Computed values

trigonal FePtNi [P3m1, trigonal]
functional: PBE
theoretical bandgap energy: 0.0 eV

Sr2ZrPbO6 [P4/mmm]
functional: PET-OMat-S (machine-learned potential)
volume per atom: 15 Å^3/atom

tetragonal Ga3P2Sb [I-4m2, tetragonal], -4.5% biaxial strain in (110), no Poisson relaxation
functional: PBEsol
theoretical smallest direct gap: 0.292 eV
expt.: Ga3P2Sb (alloy, F-43m): band gap 1.65 eV (film)

rhombohedral ordered Ge0.9Si0.1 [R3m, rhombohedral], +1.2% (0001) biaxial strain
functional: GFN1-xTB (tight binding)
total energy per atom referenced to zero strain: 2.883 meV atom⁻¹
⟨σ∥⟩ (tension positive): 1.563 GPa

hexagonal ZrCo3P2 [P6/mmm, hexagonal]
functional: PBE
remark: doubtful
total magnetic moment per atom: 0.2 μB/atom

bcc Fe [Im-3m, cubic]
functional: PBE
Debye temperature from elastic constants: 470.4 K
expt.: Debye temperature 470 K (compiled low-temperature limit)

rhombohedral LiPtF6 [R-3, rhombohedral]
functional: PBEsol
cell parameter along the c axis: 13.50 Å
volumetric mass density: 5.361 g/cm^3
avg. NN distance rNN: 1.918 Å
expt.: c = 13.592 Å (single crystal, 100 K, single-crystal X-ray diffraction)

rhombohedral CuZnGe2O6 [R3, rhombohedral]
functional: PBE
spin polarisation near the Fermi level: -99.95 %

ScSbSeTe2, nanosheet
functional: HSE06
remark: doubtful
ionization energy: 6.0 eV

GaP
functional: TPSS
theoretical bandgap energy: 1.7 eV
expt.: band gap 2.25 eV (zincblende, 300 K)

cubic SrF2 [Fm-3m], -0.5% biaxial strain in the (110) plane
functional: PBE+SOC
theoretical smallest direct gap: 7.153 eV

B20 CrSi, uniaxial [111] strain of +1.5%
functional: LDA
theoretical bandgap energy: 0.0 eV
expt.: unstrained CrSi (P213): band gap 0 eV (metallic, no gap)

monoclinic ScAl3O6 [Pm, monoclinic]
functional: mBJ
remark: doubtful
average electron effective mass: 2.63 mₑ

monoclinic Nb3WO8 [C2/m, monoclinic], -0.75% (001) biaxial strain
functional: r²SCAN+D3(BJ)-ATM
density of states within about 0.4 eV of the Fermi energy: 0.416 states/eV per atom

rhombohedral WNbCN [R3m, rhombohedral]
functional: PBE
volume per atom: 11 Å^3/atom

Cs5RbBr6 [P-3m1]
functional: PBEsol
Hill shear modulus: 5.82 GPa
aggregate Young's modulus Y (VRH): 15.16 GPa
second-order elastic constant C11: 20.12 GPa
second-order elastic constant C12: 7.29 GPa
second-order elastic constant C13: 10.66 GPa

cubic PtBi [Pm-3m, cubic]
functional: SCAN
theoretical bandgap energy: 0.0 eV
expt.: PtBi (B8_1, P63/mmc): band gap 0 eV (a metal, no gap)

La4LuSc3O12 [P-1]
functional: r2SCAN
largest Sc–ligand distance in the first coordination shell: 2.154 Å

tetragonal KCdSb [P4/nmm, tetragonal]
functional: PBEsol
volume per atom: 31 Å^3/atom

Ba3ZrHf2O9 [P4/mmm]
functional: MACE-MPA-0 (machine-learned potential)
lowest zone-centre optic mode frequency (negative when imaginary): 65.68 cm^-1

Zn2PI, nanosheet, cell parameters taken from Zn2PBr
functional: PBE0@PBE
theoretical smallest direct gap: 2.874 eV

MnFePt6 [Fm-3m]
functional: PBE
volume per atom: 15 Å^3/atom

tetragonal BaSrZr2O6 [P4/mmm, tetragonal], +1.2% (001) biaxial strain
functional: PBEsol
average electron effective mass: 0.49 mₑ

tetragonal NbCoAl2 [P4/mmm, tetragonal]
functional: PET-OMat-S (machine-learned potential)
bulk modulus B0: 156 GPa